{"formula": "rhombohedral Na2Sr3O4", "sg": "No. 166", "xc": "HSE", "calculated smallest valence-to-conduction band separation at the same k-point [eV]": 4.72}
{"formula": "hexagonal LaZnSn", "sg": "No. 187", "xc": "r²SCAN", "line resistivity at 8 nm linewidth and 300 K (square cross-section, r2SCAN) [μΩ·cm]": 150.7}
{"formula": "Hg3In2Se6", "sg": "P31m", "xc": "optB86b-vdW", "volume [Å³/atom]": 29}
{"formula": "gamma-GaSe", "sg": "R3m", "expt.": "band gap = 2.0 eV", "xc": "HSE", "calculated smallest valence-to-conduction band separation at the same k-point [eV]": 1.99}